Mg3Sn (Pm-3m)
functional: MACE-MPA-0 (machine-learned potential)
remark: without LO-TO splitting
highest zone-center phonon: 216 cm-1

titanium(IV) oxide (P4_2/nmc, no. 137)
functional: r2SCAN meta-GGA
remark: doubtful: it includes the strain energy of another functional's geometry
formation energy: -3.18 eV/atom
experimental value: TiO2 (P42/mnm): formation enthalpy = -943.9 kJ/mol (298 K, CODATA review of thermochemical data)

Sc4InBAs6 (P3m1, no. 156)
functional: PET-OMat-S (machine-learned potential)
lowest optical phonon at the zone centre (negative if imaginary): -95.07 cm⁻¹

ordered W0.5Mo0.5S1.75Se0.25 (P3m1, no. 156), (0001) biaxial strain, ε = -1.5%
functional: MACE-MPA-0+D3(BJ) (machine-learned potential)
energy relative to the unstrained cell: 8.507 meV/atom
mean in-plane stress, positive in tension: -5.199 GPa

RbK5Cl6 (C2/m, no. 12)
functional: DFT (PBEsol)
calculated band gap: 5.09 eV

Zr2CN (P4/mmm), +3% uniaxial strain along [001], other dimensions held
functional: r2SCAN meta-GGA
density of states within about 0.2 eV of the Fermi level: 0.247 states/eV per atom
mean Fermi velocity: 8.285 10⁵ m/s
energy relative to the unstrained cell: 16.26 meV/atom
uniaxial stress, positive in tension: 13.06 GPa

TaNb3N4 (Pm)
functional: DFT (PBE)
lattice constant a: 5.655 Å
lattice constant b: 3.223 Å
lattice constant c: 5.735 Å
density: 8.194 g/cm³
mean distance to the nearest neighbour: 2.053 Å
β of the conventional cell: 90.44 °

15R-zinc monosulfide (R3m, no. 160)
functional: DFT (PBE)
lattice constant a: 3.849 Å
lattice constant c: 47.22 Å
density: 4.007 g/cm³
mean distance to the nearest neighbour: 2.357 Å
shortest distance from S to its first shell of neighbours: 2.357 Å
longest distance from S to its first shell of neighbours: 2.363 Å
experimental value: a = 3.82, c = 46.8 Å (15R, hexagonal axes); ZnS (phase not stated): density = 4.09 g/cm³ (298 K, CVD)

nickel monogermanide (P6_3/mmc, no. 194)
functional: r2SCAN meta-GGA
longitudinal speed of sound in a polycrystal: 5.380 km/s
transverse speed of sound in a polycrystal: 2.665 km/s
elastic Debye temperature: 371.6 K

Fe2CoCu (P2/m), +3.6% biaxial strain in the (001) plane, other dimensions held
functional: EAM (force field)
energy relative to the unstrained cell: 27.22 meV/atom
mean in-plane stress, positive in tension: 9.377 GPa

WSTe (P-6m2, no. 187)
functional: rVV10
volume: 22.4 Å³/atom

Hf2ZrTiS8 (P2/m), +1.5% uniaxial strain along [010]
functional: PET-OMat-S+D3(BJ) (machine-learned potential)
remark: without LO-TO splitting
highest zone-center phonon: 342 cm-1

ordered Sn0.5Ge1.5SiN4 (Imm2, no. 44), (001) biaxial strain, ε = +2%
functional: SCAN
electron effective mass: 0.22 m_e

ordered GeS0.5Se0.5, two-dimensional crystal, strained +1% along both in-plane axes
functional: DFT-LDA
electron affinity: 3.60 eV

SnH (P4_2/mmc, no. 131)
functional: DFT (PBE)
formation energy: 0.44 eV/atom

AuCdIn8 (C222, no. 21)
functional: DFT (PBE)
density of states within about 0.2 eV of the Fermi level: 0.446 states/eV per atom